Simulation summary

Compound  Symmetry  System  Method  Volume [Å³ per atom]  experiment
hexagonal CaBi  P6_3/mmc, No. 194  -  GGA-PBEsol  33.7  -
tetragonal NiCu4  I4/m, No. 87  -2.4% biaxial strain in the (001) plane  r²SCAN  11.0  -
triclinic HHgCl3  P-1, No. 2  -  r²SCAN+D3(BJ)  24.8  -
Ca2In4SO7  R3m  -  r²SCAN  15.1  -
Ti2TaRe3  P3m1  -  MACE-MPA-0 (machine-learned potential)  15.6  -
stannite-type copper cadmium tin sulfide  -  at 3 GPa  revPBE0  21.0  -
tetragonal Tl2PtBr5Cl  I4mm, No. 107  -  r²SCAN  30.0  -
tetragonal Sr2CoAuP  P4/mmm, No. 123  -  r²SCAN  27.2  -
monoclinic Sr4GeTeI2  P2/m, No. 10  -  rev-vdW-DF2  38.5  -
tetragonal K2SeCl4  I4/mmm, No. 139  -  LAK  29.0  -
monoclinic Ti2HgI3Br  Cm, No. 8  -  GGA-PBEsol  30.8  -
In5As4Sb  R3m  -  LDA  28.8  -
rhombohedral Au2CuSn  R3m, No. 160  -  PET-OMAD-S (machine-learned potential)  18.4  -
orthorhombic Pt2B  Pnnm, No. 58  -  r²SCAN+SOC  13.1  -
orthorhombic zinc silicon arsenide  Pna2_1, No. 33  -  PET-MAD-S 1.6 (machine-learned potential)  21.6  -
hexagonal aluminum  P-62m, No. 189  -  LAK  16.2  Al (Fm-3m): volume = 16.60 Å³/atom (diffraction)
monoclinic HfSn2PtS8  C2/m, No. 12  -  BEEF-vdW  23.5  -
tetragonal WCo3Al2  P4/mmm, No. 123  -  HSE12s  11.4  -
tetragonal Sc3AgGa2  P4/mmm, No. 123  -  HSE  19.3  -
monoclinic Ta10AgAu  C2/m, No. 12  -  GGA-PBEsol  17.4  -
hexagonal CoMoN2  P6_3mc, No. 186  -  LDA  9.5  -
trigonal LiGeP  P3m1, No. 156  -  r²SCAN  19.0  -
hexagonal titanium arsenide  P-6m2, No. 187  -  MACE-MPA-0 (machine-learned potential)  17.3  -
orthorhombic Cs4CuBr3  Cmmm, No. 65  -  vdW-DF2  51.3  -
tetragonal Ti2TaPb  P4/mmm, No. 123  -  TPSS  18.6  -
Ba2AgAs  R3m  -  WC  37.6  -
tetragonal SrAl2GaSi  I4mm, No. 107  -  r²SCAN  20.5  -
orthorhombic InGa6As5Sb2  Imm2, No. 44  -  HSEsol  24.6  -
orthorhombic Cu2ZnGeTe2S2  Fmm2, No. 42  -  r²SCAN  22.6  -
orthorhombic Y2Fe4Si3Ge  Amm2, No. 38  -  r²SCAN  15.0  -
hexagonal YCo3B2  P6/mmm, No. 191  at 5 GPa  TM  10.4  YCo3B2 (P6/mmm) at ambient pressure: volume = 11.18 Å³/atom (diffraction)
trigonal Ti3TeO5  P31m, No. 157  -  SevenNet-0+D3(BJ) (machine-learned potential)  16.7  -